First-principles data

* tetragonal tin(IV) selenide (I-42d): r2SCAN+rVV10 volume 30.5 Å3/atom [observed: SnSe2 (P-3m1): volume 25.74 Å³/atom (diffraction)]
* tetragonal ordered NaBa0.5Sr0.5Sb (P-4m2), cell parameters taken from Na2BaSrAs2: r2SCAN+D3(BJ) calculated minimum direct energy gap 1.585 eV
* monoclinic Zr2As2O (C2/m): MACE-MPA-0 (machine-learned potential) Voigt–Reuss–Hill shear modulus 37.39 GPa, polycrystalline Young's modulus (Hill) 93.92 GPa, Poisson's ratio (Hill) 0.256, isotropic aggregate V_P 4.458 km/s, S-wave velocity of the polycrystalline material 2.553 km/s, θ_D from elastic constants 310.3 K
* Na2MnSnSTe3 (Cm): DFT (PBEsol) net magnetic moment μ 0.52 μ_B/atom
* hexagonal MoRu2Ni (P-6m2): HSEsol DOS within ~0.2 eV of E_F 0.899 states/eV per atom, mean magnitude of the group velocity on the Fermi surface 3.942 10⁵ m/s, Voigt–Reuss–Hill shear modulus 122.6 GPa, polycrystalline Young's modulus (Hill) 324.1 GPa, C11 465.9 GPa, C12 218.6 GPa
* Ba10CaLa (I4/mmm): DFT (PBEsol) DOS within ~0.4 eV of E_F 1.533 states/eV per atom, Voigt–Reuss–Hill shear modulus 6.86 GPa, polycrystalline Young's modulus (Hill) 16.92 GPa, highest Gamma-point phonon wavenumber of the calculated cell 112.9 cm^-1, Poisson's ratio (Hill) 0.233, isotropic aggregate V_P 2.218 km/s
* cubic Sr2AlAsO6 (Fm-3m): DFT (PBEsol) (remark: without LO-TO splitting) highest phonon wavenumber at q = 0 (without LO–TO splitting) 790 cm^-1
* tetragonal SrHfPd2 (P4/mmm): DFT (PBEsol) θ_D from elastic constants 228.7 K